Computed values

We ran HSE06 on Si4C3Ge [#121] (+1.6% [001] uniaxial strain, lateral dimensions fixed) and found that its theoretical smallest direct gap is 0.906 eV.

When BaSeWO6 [P3] is calculated with HSE06, the theoretical smallest direct gap is 4.774 eV.

We ran r2SCAN on orthorhombic caesium lead bromide (+2.4% [100] uniaxial strain, lateral dimensions fixed) and found that its theoretical smallest direct gap is 3.414 eV.

When BiTeF [#156] (+1.6% [11-20] uniaxial strain, lateral dimensions fixed) is calculated with r2SCAN0 (remark: doubtful: a control may not isolate what it is meant to, or may not be quite as described), the theoretical smallest direct gap is 2.448 eV.

When Sc6InYN8 [#160] is calculated with PBEsol, the theoretical smallest direct gap is 0.931 eV.

When AlB4N5 [Imm2] is calculated with GFN1-xTB (tight binding), the theoretical smallest direct gap is 2.954 eV.

We ran PBEsol on Cs2Hg3Hf2S8 [#2] and found that its theoretical smallest direct gap is 2.088 eV.

When CsLi2SbBr6 [#148] is calculated with HSE06, the theoretical smallest direct gap is 3.735 eV.

When tin monocarbide [#136] (+0.5% uniaxial strain parallel to [001]) is calculated with HSE06 (remark: doubtful: the pseudopotential, basis or grid may have caused an error), the theoretical smallest direct gap is 2.533 eV.

We ran SG4 on SrCaNCl [P-3m1] and found that its theoretical smallest direct gap is 1.988 eV.

We ran HSE06 on Si3Ge2Sn [#156] (-2.4% [0001] uniaxial strain, lateral dimensions fixed) and found that its theoretical smallest direct gap is 0.555 eV, its energy relative to the unstrained cell is 7.301 meV/atom and its uniaxial stress, positive in tension is -4.325 GPa.

When NaHS [I4/m] (-1.2% biaxial strain in the (001) plane) is calculated with GW (G0W0 from r2SCAN), the theoretical smallest direct gap is 5.048 eV.

When SrH2PbO2BrCl [Cm] (+3% uniaxial strain along [100], other dimensions held) is calculated with HSE06, the theoretical smallest direct gap is 4.375 eV.

We ran r2SCAN+rVV10 on AlB3N4 [#6] (-1.5% uniaxial strain parallel to [001]) and found that its theoretical smallest direct gap is 4.245 eV.

When cristobalite-type aluminium orthophosphate [#82] is calculated with HSE06, the theoretical smallest direct gap is 7.527 eV.

We ran r2SCAN on LiHfIrGe [#216] and found that its theoretical smallest direct gap is 1.784 eV.

We ran mTASK on Hf2PbSiO8 [#35] and found that its theoretical smallest direct gap is 2.637 eV.

When AgScGeO4 [#82] is calculated with DD-RSH-CAM, the theoretical smallest direct gap is 6.106 eV.

Experimentally, GaAl2N3 (alloy, P63mc) has a band gap of 4.87 eV (film, optical transmittance and reflectance). We ran AM05 on GaAl2N3 [#71] (-2.4% uniaxial strain parallel to [010]) and found that its theoretical smallest direct gap is 2.761 eV.

Measurements on unstrained BaTiS3 (hexagonal room-temperature phase, P63cm) find a band gap of 0.3 eV (300 K, scanning tunnelling spectroscopy). We ran HSEsol on barium titanium trisulfide [#12] (at the lattice parameters of BaHfS3) and found that its theoretical smallest direct gap is 0.802 eV.

When BaMgS2O8 [#148] is calculated with HSE06, the theoretical smallest direct gap is 8.223 eV.

When Rb2AuAgTe2 [#12] is calculated with r2SCAN, the theoretical smallest direct gap is 1.960 eV.

When Sr2CdSb2 [Cmc21] (+1% uniaxial strain along [001]) is calculated with HSE06, the theoretical smallest direct gap is 1.265 eV, the energy relative to the unstrained cell is 0.273 meV/atom and the uniaxial stress, positive in tension is 0.260 GPa.

Experiment gives unstrained RbAgZnS2 (alloy, I4/mmm) a band gap of 2.05 eV (UV-vis diffuse reflectance). When RbAgZnS2 [#15] (at the lattice parameters of RbNaZnS2) is calculated with DD-r2SCANH+SOC, the theoretical smallest direct gap is 2.670 eV.